With LDA, we obtain for B2 CoAl a bulk modulus B0 of 210 GPa. Experimentally, CoAl (Pm-3m) has a bulk modulus of 162 GPa.

Calculations on TbIrSi2 in Immm (-3% uniaxial strain along [100]) with GGA-PBE yield a magnetic moment of 1.5 μB per atom.

With LDA (VWN), we obtain for NiPt in R-3m, No. 166 (remark: doubtful: it includes the strain energy of another functional's geometry) an energy difference ΔE with respect to the P2 phase of 11.60 meV/atom.

With GGA-PBEsol, we obtain for NiCu5 in C2/m (-2.25% biaxial strain in the (001) plane) a maximum distance from Ni to its first-shell neighbors of 2.526 Å and an ε⊥ (normal to the (001) plane) of 1.614 %.

With r²SCAN, we obtain for Mg2Pt in P6222, No. 180 (+2% (10-10) biaxial strain) a c lattice constant of 13.43 Å, a ρ of 7.038 g/cm³, an avg. NN distance rNN of 2.732 Å, a minimum distance from Mg to its nearest neighbors of 2.711 Å, a maximum distance from Mg to its first-shell neighbors of 3.606 Å and an ε⊥ (normal to the (10-10) plane) of -1.424 %.

With MACE-MPA-0 (machine-learned potential), we obtain for scheelite SrWO4 in I41/a (at 7.5 GPa) a V/N of 14 A^3/atom.

Calculations on ordered HgS0.8Se0.2 in I-4m2, No. 119 with PET-MAD-S 1.6 (machine-learned potential) yield a GH of 12.35 GPa, a VRH Young's modulus of 34.36 GPa, a C11 of 74.47 GPa, a C12 of 34.43 GPa, a C13 of 48.19 GPa and a C33 of 60.61 GPa.

Calculations on ordered W0.5Mo0.5Te2 in P-6m2, No. 187 with PET-OMat-S+D3(BJ) (machine-learned potential) yield a bulk modulus B0 of 51 GPa.